With PBEsol, we obtain for Sr4PbS5 (I4/mmm) a V/N of 26.4 Å^3/atom.
Calculations on TaAl2W6Ti3 (Imm2) with EAM (force field) (remark: doubtful: it relaxed to a cell whose proportions differ from the given one's by over 8%) yield a V/N of 16.8 Å^3/atom.
When unstrained BN (F-43m) is measured, the volume is 5.91 Å³/atom (diffraction). With r2SCAN+rVV10, we obtain for rhombohedral BN ((0001) plane strained biaxially by +1.5%) a V/N of 9.0 Å^3/atom.
With r2SCAN+D3(BJ), we obtain for Ga<sub>2</sub>TeS (P6<sub>3</sub>mc, no. 186) ((0001) plane strained biaxially by +1.6%) a V/N of 26.5 Å^3/atom.
Experimentally, GeO2 (P42/mnm) has a volume of 9.26 Å³/atom (diffraction). Calculations on tetragonal GeO<sub>2</sub> with SevenNet-l3i5+D3(BJ) (machine-learned potential) yield a V/N of 9.6 Å^3/atom.
With PET-OMat-S (machine-learned potential), we obtain for Ga<sub>5</sub>N<sub>4</sub>As (Imm2, no. 44) a V/N of 13.5 Å^3/atom.
With r2SCAN+rVV10, we obtain for SiGe<sub>3</sub>O<sub>8</sub> (P2/m, no. 10) a V/N of 8.9 Å^3/atom.
Calculations on Sr<sub>2</sub>PbS<sub>4</sub> (P2<sub>1</sub>/m, no. 11) with r2SCAN yield a V/N of 28.0 Å^3/atom.